With PBE, we obtain for zinc-blende AlSb a calculated band gap of 1.2 eV. When it is measured, the band gap is 1.6 eV.